Simulation summary

## In3AlP3As (P3m1, trigonal), +1.5% uniaxial strain along [0001], other dimensions held
r²SCAN results
calculated direct gap E_g,dir: 0.898 eV

## L12 ZnPt3
GGA-PBEsol results
theoretical density: 18.56 g cm⁻³
⟨d_NN⟩: 2.740 Å
length of lattice vector a: 3.875 Å
average distance from the Zn site to its 12 nearest neighbors: 2.740 Å
experiment: a = 3.89 Å (L1_2, stable below about 800 C)

## Ga5AlN4P2 (Cm), +2% biaxial strain in the (001) plane
MACE-MPA-0 (machine-learned potential) results
V/N: 14.5 Å³/atom

## Na4OI2 (I4/mmm, tetragonal)
GGA-PBE results
calculated band gap: 2.39 eV

## ordered Cs0.6Na0.4Br (I4/mmm, tetragonal)
r²SCAN results
remark: doubtful
directionally averaged hole effective mass (harmonic mean): 2.035 m0

## RbKRe4As4 (C2/m, monoclinic), +1.5% biaxial strain in the (010) plane, other dimensions held
SevenNet-0 (machine-learned potential) results
remark: doubtful: it relaxed to a cell whose proportions differ from the given one's by over 8%
total energy per atom referenced to zero strain: 2.511 meV atom⁻¹
average in-plane stress (tensile positive): 1.128 GPa

## ordered GaP0.5As0.5 (Pmn2_1, orthorhombic)
GGA-PBEsol results
formation enthalpy: -0.36 eV atom⁻¹

## RbCsPtI6 (F-43m)
GGA-PBEsol results
formation enthalpy: -1.02 eV atom⁻¹

## matlockite-type CaFCl
PET-OMat-S (machine-learned potential) results
V/N: 17.7 Å³/atom
experiment: volume = 17.23 Å³/atom (diffraction)

## ZnO, +0.8% uniaxial strain along [1-100]
GGA-PBE results
average transverse strain: -0.280 %

## ordered K0.5Na0.5Cl (P-3m1, trigonal), +1.5% biaxial strain in the (0001) plane, other dimensions held
GGA-PBEsol results
calculated band gap: 4.69 eV

## Si2GeO6 (C222), +1.6% uniaxial strain along [100]
GLLB-SC results
calculated band gap: 7.77 eV

## ZnSiBi2 (P4/mmm)
GGA-PBEsol results
length of lattice vector a: 3.657 Å
unit-cell edge length c: 6.912 Å
theoretical density: 9.188 g cm⁻³
⟨d_NN⟩: 3.096 Å

## VGeO4 (Cmmm), on the lattice of MnGeO4
GGA-PBEsol results
net magnetic moment μ: 0.16 μ_B/atom

## Al6Se5S (Cm, monoclinic)
LDA results
calculated band gap: 1.13 eV

## Ag2Sc2TeSe3 (Fmm2, orthorhombic), on the lattice of Ag2In2TeSe3
GGA-PBEsol results
⟨d_NN⟩: 2.614 Å
average distance from the Sc site to its 4 nearest neighbors: 2.628 Å

## Hf2ZrSe3Te3 (Cm, monoclinic), -2% uniaxial strain along [010]
vdW-DF2 results
average DOS within approximately ±0.2 eV of the Fermi level: 0.196 states/eV per atom

## MoReS4, sheet, -1.6% biaxial strain in its plane
optB88-vdW results
calculated band gap: 0.00 eV

## rutile TiO2 (P42/mnm), at 5 GPa
GGA-PBE results
minimum optical phonon frequency ω_min at the Γ point (imaginary modes negative): 70.46 cm⁻¹
mean electronic dielectric constant ε_∞: 7.903
isotropically averaged refractive index n(λ → ∞): 2.811
experiment: TiO2 (rutile, P42/mnm) at ambient pressure: electronic permittivity = 7.37 (weighted mean over directions), refractive index = 2.616 (at 589 nm, lower of two principal indices)

## NaCl-type TlI, +0.5% biaxial strain in the (001) plane
GGA-PBE results
V/N: 45.6 Å³/atom
experiment: unstrained TlI (Pm-3m): volume = 36.99 Å³/atom (diffraction)

## LaLuTa2O8 (P2, monoclinic)
GGA-PBE results
formation enthalpy: -3.26 eV atom⁻¹

## AuCuMn2Sb2 (Cm)
MACE-MPA-0 (machine-learned potential) results
K_0: 63 GPa

## MgPbO2 (P4mm, tetragonal)
PBE0@PBE results
calculated band gap: 3.35 eV

## thortveitite-type Mg2As2O7, +1% uniaxial strain along [100]
WC results
average electron effective mass: 0.39 m0

## Ba2ZrSnO6 (Fm-3m, cubic)
PBEsol+U results
V/N: 14.3 Å³/atom

## PbCaZrTiO6 (F-43m)
GGA-PBE results
theoretical density: 6.081 g cm⁻³
⟨d_NN⟩: 2.151 Å
length of lattice vector a: 8.077 Å
average distance from the Pb site to its 12 nearest neighbors: 2.856 Å

## ZrSnSe4 (P-3m1, trigonal), +2.4% biaxial strain in the (0001) plane
PBE+D3(BJ) results
length of lattice vector a: 3.873 Å
unit-cell edge length c: 23.67 Å
theoretical density: 5.677 g cm⁻³
⟨d_NN⟩: 2.723 Å
minimum first-shell distance around Se: 2.709 Å
distance from selenium to the furthest atom in its first coordination sphere: 2.738 Å

## ordered K0.8Na0.2Cl (C2/m, monoclinic), +2% biaxial strain in the (001) plane
GGA-PBE results
V/N: 30.9 Å³/atom

## cubic BaSnO3 (Pm-3m), +1% uniaxial strain along [001]
GLLB-SC results
remark: doubtful
directionally averaged hole effective mass (harmonic mean): 1.267 m0

## Pb2ZrSnO6 (P4/mmm)
GGA-PBE results
calculated direct gap E_g,dir: 2.156 eV

## ordered Mg0.5Zn0.5Cl2 (P2/m, monoclinic)
PET-OMat-S+D3(BJ) (machine-learned potential) results
isotropic shear modulus μ (Hill approximation): 13.88 GPa
VRH-averaged elastic modulus E: 35.36 GPa
Poisson's ratio (Voigt–Reuss–Hill average): 0.274

## Se (P3_121, trigonal), +2.4% biaxial strain in the (0001) plane, other dimensions held
revPBE+D3(BJ) results
remark: without LO-TO splitting
highest-frequency Γ mode without LO–TO splitting: 205 cm⁻¹
experiment: unstrained Se (P3221): highest zone-centre phonon = 237 cm⁻¹ (Raman-active A1 mode)